scandium aluminum nitride (ScAlN2) [P4/mmm] by WC → computed Eg^dir 0.642 eV
S2SeSn3 [I4/mmm], on the lattice of Pb3S2Se by PBEsol (remark: doubtful: the gap is so narrow that the bands may be crossed or inverted) → computed Eg^dir 0.022 eV
B2 ClCs, -1.5% biaxial strain in the (001) plane by HSE06 → computed Eg^dir 6.787 eV [measured: unstrained ClCs (Pm-3m): band gap = 8.4 eV (approximate, exciton absorption not clearly separated, optical absorption)]
Cd2HgSTe2 [Imm2], -0.8% uniaxial strain along [001] by PBEsol (remark: doubtful: the gap is so narrow that the bands may be crossed or inverted) → computed Eg^dir 0.068 eV
K2Se3 [Cmc21] by HSE06@PBE → computed Eg^dir 1.456 eV
HfZrO4 [P-4m2], at 9 GPa by GW (G0W0@PBE) → computed Eg^dir 6.057 eV
cubic CdS [F-43m], +3% biaxial strain in the (111) plane by LDA → computed Eg^dir 0.563 eV [measured: unstrained CdS (zincblende, F-43m): band gap = 2.4 eV (300 K, direct)]
hexagonal GeSb4Te7, -1% biaxial strain in the (0001) plane by HSE06@PBE (remark: doubtful: the step to a band edge, which was taken from another method's bands, may not hold here) → computed Eg^dir 0.356 eV
chalcopyrite MgN2Si by r2SCAN → computed Eg^dir 4.284 eV [measured: MgN2Si (Pna21): smallest direct gap = 6.35 eV (film, optical transmittance)]
MgZnO2 [P3m1], +1.6% biaxial strain in the (0001) plane by r2SCAN+rVV10 → computed Eg^dir 1.920 eV [measured: MgZnO2 (alloy, P63mc): band gap = 4.5 eV (film)]
beta-tridymite O2Si [P6_3/mmc], -1.6% biaxial strain in the (10-10) plane by r2SCAN → computed Eg^dir 6.026 eV [measured: unstrained O2Si (P42/mnm): optical gap = 8.75 eV (single crystal, 290 K, optical absorption threshold)]
rock-salt NaF [Fm-3m], -1% biaxial strain in the (001) plane by PBEsol → computed Eg^dir 6.474 eV [measured: unstrained NaF (Fm-3m): band gap = 12.0 eV (298 K, approximate value)]
Ge3Si [R3m], +2.4% biaxial strain in the (11-20) plane, other dimensions held by HSEsol (remark: doubtful: the step to a band edge, which was taken from another method's bands, may not hold here) → computed Eg^dir 0.648 eV
Bi2Sb2S3Te3 [C2/m] by HSE06 → computed Eg^dir 0.495 eV
OsRu3Sb8 [C2/m] by PBE (remark: doubtful: the gap is so narrow that the bands may be crossed or inverted) → computed Eg^dir 0.462 eV
barium lead titanium oxide (Ba2PbTi3O9) [P4/mmm] by LDA → computed Eg^dir 1.859 eV
hafnium zirconium sulfide (HfZrS4), 2D sheet by PBE0@PBE → computed Eg^dir 2.885 eV
ilmenite NaNbO3, -2% uniaxial strain along [11-20] by GLLB-SC → computed Eg^dir 6.601 eV [measured: unstrained NaNbO3 (Pbcm): smallest direct gap = 4.45 eV (295 K, spectroscopic ellipsometry)]
Sr2AlBiO6 [Fm-3m], at 6 GPa by PBEsol → computed Eg^dir 0.561 eV
GeSe [P6_3mc] by LDA → computed Eg^dir 0.739 eV [measured: GeSe (orthorhombic layered, Pnma): smallest direct gap = 1.21 eV (300 K, photoreflectance)]
Ga3In3Se4Te2, 2D sheet by r2SCAN → computed Eg^dir 1.856 eV
titanium oxide (TiO2) [P4_2/mnm], on the lattice of HfO2 by PBEsol0 → computed Eg^dir 3.676 eV [measured: unstrained TiO2 (rutile, P42/mnm): smallest direct gap = 3.2 eV]
SrPbTiSnO6 [Pmm2], -3% biaxial strain in the (001) plane by LDA → computed Eg^dir 2.873 eV
cadmium zinc sulfide (CdZnS2) [P3m1], +1% biaxial strain in the (0001) plane, other dimensions held by HSE06@PBE → computed Eg^dir 2.336 eV